{"formula": "AlCuCoIr", "sg": "F-43m", "case": "(110) surface plane, d_slab = 8.2 Å", "xc": "HSE03", "magnetic moment [Bohr magnetons per atom]": 0.48}
{"formula": "MnCrVGe", "sg": "F-43m", "case": "(110) surface plane, d_slab = 6.1 Å", "xc": "r²SCAN+rVV10", "remark": "doubtful", "magnetic moment [Bohr magnetons per atom]": 0.98}
{"formula": "Cu2USi2", "sg": "I4/mmm", "xc": "DFT-PBEsol", "magnetic moment [Bohr magnetons per atom]": 0.46, "experiment": "saturation moment per atom 0.31 μB (single crystal, 4.2 K, magnetisation)"}
{"formula": "WNi2", "case": "(110) film, about 11 Å thick ({111} on the underlying cubic axes), with Fe for the outermost Ni", "xc": "DFT-HSE06", "magnetic moment [Bohr magnetons per atom]": 0.59}
{"formula": "ErCu2Si2", "sg": "I4/mmm", "case": "(100) surface, 5.9 Å film", "xc": "DFT-PBEsol", "magnetic moment [Bohr magnetons per atom]": 0.49}
{"formula": "FeCa3N3", "sg": "Cmcm", "case": "(001) surface plane, d_slab = 12.4 Å", "xc": "vdW-DF-cx", "magnetic moment [Bohr magnetons per atom]": 0.36}
{"formula": "Mn2NbS6", "sg": "C2/m", "case": "nanosheet, N = 2 layers", "xc": "HSE06+D3(BJ)", "remark": "doubtful: the cells may be in different spin or electronic states, so their differences needn't come from the stated change", "magnetic moment [Bohr magnetons per atom]": 0.71}
{"formula": "OsKOBr4", "sg": "C2/m", "case": "nanosheet, N = 2 layers", "xc": "r²SCAN+rVV10", "remark": "doubtful", "magnetic moment [Bohr magnetons per atom]": 0.03}
{"formula": "PdPtCoV", "sg": "I-4m2", "xc": "DFT-r2SCAN", "remark": "doubtful", "magnetic moment [Bohr magnetons per atom]": 0.09}
{"formula": "Pd3Co5", "sg": "R3m", "case": "(11-20) surface plane, d_slab = 5.2 Å", "xc": "r²SCAN+rVV10", "magnetic moment [Bohr magnetons per atom]": 1.35}
{"formula": "CrInS3", "sg": "Cmc21", "xc": "PBEsol+SOC", "magnetic moment [Bohr magnetons per atom]": 0.60}
{"formula": "NiPtCo3Fe5", "sg": "P4mm", "case": "(110) surface plane, d_slab = 3.8 Å", "xc": "HSEsol", "magnetic moment [Bohr magnetons per atom]": 2.34}
{"formula": "Cu3Ti2Si", "sg": "P63/mmc", "xc": "DFT-HSE06", "magnetic moment [Bohr magnetons per atom]": 0.49}
{"formula": "gadolinium orthovanadate", "case": "(100)-oriented film, around 7 angstroms thick, outermost oxygen swapped out for sulfur", "xc": "DFT-PBEsol", "magnetic moment [Bohr magnetons per atom]": 1.17}
{"formula": "caesium manganese bromide", "sg": "P63/mmc", "case": "(10-10) surface plane, d_slab = 6.5 Å", "xc": "DFT-HSE06", "remark": "not the ground state", "magnetic moment [Bohr magnetons per atom]": 1.00}
{"formula": "FeCoPt6", "sg": "Fm-3m", "xc": "DFT-HSE06", "magnetic moment [Bohr magnetons per atom]": 1.09}